{"formula": "rock-salt HfN", "sg": "Fm-3m", "case": "+3% biaxial strain in the (001) plane", "xc": "PBEsol", "intrinsic resistivity at 300 K [uOhm cm]": 14.8, "experiment": "unstrained HfN (cubic, Fm-3m): resistivity 33 μΩ cm (298 K)"}
{"formula": "cristobalite-type BPO4", "case": "pressure: 8 GPa", "xc": "rVV10", "volume [Å3/atom]": 9.5, "experiment": "BPO4 (I-4) at ambient pressure: volume 10.38 Å³/atom (diffraction)"}
{"formula": "CuAu-ordered Ga0.5Al0.5N", "xc": "GW (G0W0@PBE)", "theoretical smallest direct gap [eV]": 4.306}
{"formula": "Pd3Mg", "sg": "No. 139", "xc": "PBEsol", "density of states N(E) averaged over approximately EF ± 0.2 eV [states/eV per atom]": 0.683, "avg. Fermi velocity vF [10⁵ m/s]": 2.816, "direction-averaged Drude plasma frequency [eV]": 3.657, "Drude ħω_p (ab-plane component) [eV]": 3.737, "intraband plasma frequency ωp (E ∥ c) [eV]": 3.492, "direction-averaged ρλ [10⁻¹⁶ Ω m²]": 16.94}
{"formula": "ordered CaMo0.5W0.5O4", "sg": "No. 82", "xc": "r2SCAN", "remark": "doubtful", "mh* (harmonic average over directions) [m₀]": 2.107}
{"formula": "WVC", "sg": "No. 119", "xc": "PET-MAD-S 1.6 (machine-learned potential)", "volume [Å3/atom]": 11.7}
{"formula": "defect chalcopyrite Ga2CdS4", "xc": "LDA", "theoretical smallest direct gap [eV]": 2.097, "experiment": "smallest direct gap 3.25 eV (thiogallate, 300 K, forbidden transition, optical)"}
{"formula": "rock-salt PbSe", "sg": "No. 225", "xc": "PBEsol", "volume [Å3/atom]": 28.3, "experiment": "volume 28.67 Å³/atom (298 K, diffraction)"}
{"formula": "AlAg", "sg": "No. 156", "xc": "PW91", "density of states N(E) averaged over approximately EF ± 0.2 eV [states/eV per atom]": 0.264, "avg. Fermi velocity vF [10⁵ m/s]": 8.731}
{"formula": "SnAg2", "sg": "No. 166", "xc": "PBEsol", "ρλ product along [001] [10⁻¹⁶ Ω m²]": 12.24}
{"formula": "c-BAs", "case": "+1.2% (001) biaxial strain", "xc": "PBE0@PBE", "theoretical smallest direct gap [eV]": 4.505, "experiment": "unstrained BAs (F-43m): smallest direct gap 4.12 eV (298 K, ellipsometry)"}
{"formula": "AlCu2Ru", "sg": "No. 216", "xc": "PBE", "volume [Å3/atom]": 12.9}
{"formula": "AgRhCu2", "sg": "No. 156", "xc": "PET-OMat-S (machine-learned potential)", "volume [Å3/atom]": 14.0}
{"formula": "HfVGe2", "sg": "P4/mmm", "xc": "PBE", "remark": "not the ground state", "magnetic moment per atom [μ_B/atom]": 0.23}
{"formula": "GaBP2", "sg": "No. 156", "xc": "PBE", "theoretical smallest direct gap [eV]": 1.027}
{"formula": "VNbC2", "sg": "No. 187", "xc": "r2SCAN", "intrinsic resistivity at 300 K [uOhm cm]": 25.6}
{"formula": "B6O", "sg": "No. 166", "case": "-2% (0001) biaxial strain", "xc": "PET-OMAD-S (machine-learned potential)", "isotropic average of the lattice thermal conductivity tensor at 300 K [W/(m K)]": 224.3, "lattice thermal conductivity κ⊥ (normal to c) at 300 K [W/(m K)]": 241.4, "κL,c(300 K) [W/(m K)]": 190.1, "orientation-averaged phonon thermal conductivity at 300 K for isotopically pure material [W/(m K)]": 263.7}
{"formula": "Ag", "sg": "Fm-3m", "xc": "PBE", "volume [Å3/atom]": 17.9, "experiment": "volume 16.87 Å³/atom (diffraction)"}
{"formula": "RuTaN", "sg": "No. 129", "xc": "r2SCAN", "ρλ product along [001] [10⁻¹⁶ Ω m²]": 44.14}
{"formula": "OsAs2", "sg": "No. 58", "case": "using the FeAs2 cell parameters", "xc": "PBE", "remark": "doubtful", "mh* (harmonic average over directions) [m₀]": 1.302}
{"formula": "zinc-blende BP", "case": "+3.38% shear deformation between [110] and [001]", "xc": "HSEsol", "theoretical smallest direct gap [eV]": 3.863, "experiment": "BP (F-43m): smallest direct gap 4.25 eV (film, photo- and electroreflectance)"}
{"formula": "zinc-blende BeS", "case": "-1.5% [111] uniaxial strain", "xc": "GW (G0W0@PBE)", "theoretical band gap Eg [eV]": 4.28, "experiment": "unstrained BeS (F-43m): band gap 5.5 eV"}
{"formula": "MoRuCo2", "sg": "P4/mmm", "xc": "PBE", "ΔHf [eV atom⁻¹]": 0.00}
{"formula": "CdCl2", "sg": "No. 58", "xc": "LDA", "Debye characteristic temperature from elastic data [K]": 207.0}
{"formula": "perovskite-type Rh3YB", "sg": "No. 221", "xc": "LDA", "density of states N(E) averaged over approximately EF ± 0.2 eV [states/eV per atom]": 0.670}
{"formula": "VTiCN", "sg": "No. 156", "xc": "PBEsol", "density of states N(E) averaged over approximately EF ± 0.2 eV [states/eV per atom]": 0.831, "avg. Fermi velocity vF [10⁵ m/s]": 2.128, "spin polarisation of the electronic states near the Fermi level [%]": 13.74, "Hill shear modulus [GPa]": 151.2, "E_VRH [GPa]": 385.1, "elastic stiffness constant C11 [GPa]": 508.9}
{"formula": "wurtzite GeC", "case": "-1% (0001) biaxial strain", "xc": "WC", "theoretical smallest direct gap [eV]": 3.105}
{"formula": "Mg2SeS", "sg": "P4/mmm", "xc": "PBEsol", "density [g/cm³]": 3.524, "mean nearest-neighbour (NN) spacing [Å]": 2.658, "mean interatomic distance between sulfur and its 6 nearest neighbouring atoms [Å]": 2.659, "mean interatomic distance between selenium and its 6 nearest neighbouring atoms [Å]": 2.659}
{"formula": "ordered Ga0.5Al0.5P", "sg": "No. 156", "case": "+1% (0001) biaxial strain", "xc": "PBEsol", "lattice constant a [Å]": 3.885, "cell length c [Å]": 6.305, "density [g/cm³]": 3.196, "mean nearest-neighbour (NN) spacing [Å]": 2.372, "shortest Al–X distance (X in the first shell) [Å]": 2.373, "distance from Al to its farthest first-shell neighbor [Å]": 2.378}
{"formula": "wulfenite (PbMoO4)", "sg": "I41/a", "xc": "revTPSS", "remark": "doubtful: it includes the strain energy of another functional's geometry", "ΔHf [eV atom⁻¹]": -1.77, "experiment": "formation enthalpy -1060 kJ/mol (solution calorimetry)"}
{"formula": "ScF3", "sg": "Pm-3m", "xc": "MS2", "remark": "doubtful", "mh* (harmonic average over directions) [m₀]": 3.748}
{"formula": "W3Ta", "sg": "No. 123", "xc": "PBEsol", "density [g/cm³]": 18.90, "mean nearest-neighbour (NN) spacing [Å]": 2.746, "lattice constant a [Å]": 3.178, "cell length c [Å]": 6.370, "mean first-shell distance at the W site [Å]": 2.893}